DFT results

## hexagonal Sc$_{2}$GaAlO$_{6}$ in P$\bar{6}$m2, at 4 GPa
DFT (LDA) results
effective mass of electrons: 0.59 m0

## hexagonal Pd$_{2}$Si, -2.4% uniaxial strain along [1-100]
DFT-r2SCAN results
near-Fermi-level density of states (DOS, window half-width ≈ 0.2 eV): 0.207 states/eV per atom
energy difference ΔE with respect to the unstrained lattice: 2.400 meV/atom
tension-positive uniaxial stress: -2.339 GPa

## trigonal Mn$_{2}$HgSeTe$_{2}$ in P3m1
SevenNet-0 (machine-learned potential) results
remark: not the ground state
Voigt–Reuss–Hill shear modulus: 9.99 GPa
Hill-averaged Young's modulus: 27.86 GPa
elastic stiffness constant C$_{11}$: 59.03 GPa
elastic stiffness constant C$_{12}$: 35.61 GPa
elastic stiffness constant C$_{13}$: 34.45 GPa
elastic stiffness constant C$_{33}$: 70.73 GPa

## monoclinic Pt$_{3}$PdGeSi$_{3}$ in Pm, +1.5% biaxial strain in the (100) plane
DFT-r2SCAN results
near-Fermi-level density of states (DOS, window half-width ≈ 0.2 eV): 0.245 states/eV per atom

## HfTiS4 in Pc
DFT-PBE results
formation energy from the elements: -1.27 eV per atom

## ZnSnO3 in R32
DFT-r2SCAN results
calculated lowest direct bandgap: 1.884 eV
expt.: ZnSnO3 (R-3): band gap = 3.7 eV (powder, optical absorption)

## rhombohedral Ni$_{3}$Fe in R$\bar{3}$m
MACE-MPA-0 (machine-learned potential) results
cell volume per atom: 11.2 Å3/atom
expt.: Ni3Fe (Pm-3m): volume = 11.14 Å³/atom (diffraction)

## cubic Nb$_{6}$SiAs in Pm$\bar{3}$, on the lattice of V6SiAs
DFT-PBE results
near-Fermi-level density of states (DOS, window half-width ≈ 0.2 eV): 0.803 states/eV per atom

## cubic GaB$_{3}$P$_{4}$ in P$\bar{4}$3m
WC results
ν$_{VRH}$: 0.192
empirically estimated Vickers hardness: 16.34 GPa
isotropic aggregate V$_{P}$: 9.092 km/s
v$_{t}$ (polycrystal): 5.615 km/s
Debye characteristic temperature from elastic data: 771.2 K

## tetragonal NaLaSn$_{2}$O$_{6}$ in P4/mmm, at 12 GPa
DFT-PBE results
elastic stiffness constant C$_{33}$: 355.6 GPa
elastic stiffness constant C$_{44}$: 59.03 GPa

## MoS2, sheet, +1.5% biaxial strain in its plane
DFT-HSE06 results
EA: 4.34 eV

## monoclinic MgCoO$_{2}$ in Cm, +1% biaxial strain in the (100) plane
r2SCAN+rVV10 results
magnetic moment: 0.00 μ_B/atom